First-principles data

optB88-vdW run on ZnGa2P2I2, sheet finished: ionization potential = 5.6 eV
HSE06@PBE run on carbon (C) [R-3, no. 148], (10-11) face, 13.4 Å layer with hydrogen surface passivation finished: ionization potential = 4.5 eV
DFT-PBEsol run on rock-salt lead telluride [Fm-3m, no. 225], (001) face, 9.6 Å thick film finished: ionization potential = 4.5 eV [observed: PbTe (Fm-3m): ionisation energy = 5 eV (photoemission threshold)]
PBE+D3 run on MgCdZn2O4 [P3m1], (11-20) surface, 8.3 Å film finished: ionization potential = 5.5 eV
vdW-DF-cx run on rhombohedral tungsten disulfide, atomically thin sheet, 5-layer-thick film (remark: doubtful) finished: ionization potential = 5.1 eV [observed: WS2 (R3m): ionisation energy = 5.74 eV (film, 1 layer)]
HSE06@PBE run on ordered Ga0.5Al0.5As0.5Sb0.5 [R3m, no. 160], (11-20) face, 8.4 Å thick film finished: ionization potential = 5.2 eV
PBE+D3(BJ) run on Pt2Se3Te [P3m1], sheet, 1 layer (remark: doubtful) finished: ionization potential = 4.9 eV
DFT-PBEsol run on ordered In0.5Al0.5N [R3m, no. 160], (11-20) face, 8.3 Å thick film finished: ionization potential = 5.2 eV
r2SCAN+D3(BJ) run on tetragonal tin monoxide, atomically thin sheet, 5-layer-thick film finished: ionization potential = 4.3 eV [observed: SnO (P4/nmm): ionisation energy = 4.65 eV (film, p-type, measured in air, photoelectron spectroscopy in air)]
DFT-PBEsol run on SiGeO4 [C2221], (110) surface, 5.0 Å film (remark: doubtful: the cells may differ in a second way, such as a distortion that only some of them made, so their differences needn't come from the stated change) finished: ionization potential = 8.5 eV
DFT-HSE06 run on Al3 As3 Ga1 In2 P3 [Cm, no. 8], (010) face, 18.2 Å thick film finished: ionization potential = 5.7 eV
DFT (LDA) run on vacancy-ordered double perovskite Rb2TeCl6 [Fm-3m], (111) surface, 12.2 Å film finished: ionization potential = 6.3 eV
PBEsol+D3(BJ) run on Ga3 Se1 Te2 [Cm, no. 8], atomically thin sheet, 2-layer-thick film finished: ionization potential = 5.1 eV
DFT (LDA) run on La4 N2 S3 [Pnnm, no. 58], (100) face, 10.2 Å thick film (remark: doubtful: the cells may differ in a second way, such as a distortion that only some of them made, so their differences needn't come from the stated change) finished: ionization potential = 4.4 eV
DFT-r2SCAN run on zinc-blende Si0.5Ge0.5, (110) face, 13.9 Å layer with hydrogen surface passivation finished: ionization potential = 4.6 eV
DFT-PBE run on wurtzite indium phosphide, (11-20) face, 4.2 Å thick film finished: ionization potential = 5.6 eV [observed: InP (F-43m): ionisation energy = 5.7 eV (photoemission threshold)]